## ordered Sn0.1Si0.4Ge0.5 (R3m)
AM05 results
density of states within about 0.2 eV of the Fermi level: 0.066 states/eV per atom

## Hf4CO3 (Pm-3m)
HSE06 results
lowest optical phonon at the zone centre (negative if imaginary): -229.6 cm⁻¹

## Al2Cs2As2S (C2/m), under 6 GPa
r2SCAN results
calculated band gap: 1.84 eV

## W2Ti2CN (I-4m2)
LDA results
density of states within about 0.2 eV of the Fermi level: 0.736 states/eV per atom

## Ni3RuSi8 (Pm-3m), (001) in-plane biaxial strain of +1.6%
PBEsol results
resistivity at 300 K: 13.2 μΩ cm

## HgSnF6 (R-3)
r2SCAN results
formation energy: -2.29 eV per atom

## AgBiF4 (P4/mmm)
SevenNet-l3i5 (machine-learned potential) results
shear modulus (Hill average): 18.52 GPa
Young's modulus (Hill average): 50.85 GPa
elastic constant C11: 117.3 GPa
elastic constant C12: 56.47 GPa
elastic constant C13: 43.25 GPa
elastic constant C33: 89.50 GPa

## CuSrBaAs2 (Cmc2_1), under +1.5% shear between [001] and [010]
PBEsol results
remark: without LO-TO splitting
highest zone-center phonon frequency: 204 cm⁻¹

## antiperovskite InSc3N, -2.4% [110] uniaxial strain
r2SCAN results
remark: without LO-TO splitting
highest zone-center phonon frequency: 503 cm⁻¹

## Au2InSb (R-3m)
LDA results
remark: doubtful: it relaxed to a cell whose proportions differ from the given one's by over 8%
density of states within about 0.2 eV of the Fermi level: 0.395 states/eV per atom
mean Fermi velocity: 11.35 10⁵ m/s

## Zn2Mg4S3Se3 (P3m1)
r2SCAN results
hole mass (harmonic mean over directions): 0.622 m_e
shear modulus (Hill average): 21.54 GPa
Young's modulus (Hill average): 57.57 GPa
elastic constant C11: 89.41 GPa
elastic constant C12: 46.02 GPa

## ZnTe (F-43m), -1% biaxial strain in the (001) plane
PET-MAD-S 1.6 (machine-learned potential) results
mean lattice thermal conductivity at 300 K: 30.96 W/(m K)
lattice thermal conductivity across the c axis at 300 K: 30.80 W/(m K)
lattice thermal conductivity along the c axis at 300 K: 31.28 W/(m K)
mean lattice thermal conductivity at 300 K with a single isotope of each element: 32.64 W/(m K)
experiment: unstrained ZnTe (F-43m): thermal conductivity = 0.18 W/(cm K) (300 K, lattice part), thermal conductivity = 18 W/(m K) (300 K); unstrained ZnTe (cubic, F-43m): thermal conductivity = 0.18 W/(cm K) (300 K)

## CuAgCoTi (P4mm), under 6 GPa
r2SCAN results
lattice constant a: 3.001 Å
lattice constant c: 5.893 Å
density: 8.708 g/cm³
mean distance to the nearest neighbour: 2.502 Å
shortest distance from Ti to its first shell of neighbours: 2.402 Å
longest distance from Ti to its first shell of neighbours: 3.051 Å

## Ag2HgCl2Br2 (C2), +3.38% shear strain between [001] and [010]
PBEsol results
lowest optical phonon at the zone centre (negative if imaginary): 20.74 cm⁻¹

## AlGa3N3Sb (Amm2)
HSE06 results
formation energy: -0.07 eV per atom

## GaMo6Ge (Pm-3)
PBEsol results
density of states within about 0.4 eV of the Fermi level: 0.460 states/eV per atom
shear modulus (Hill average): 129.3 GPa
Young's modulus (Hill average): 331.6 GPa
highest zone-centre vibration of the computed cell: 278.7 cm⁻¹
energy of mixing from Mo3Ge and Mo3Ga in the Pm-3n structure: -7.524 meV/atom
Poisson's ratio (Hill average): 0.282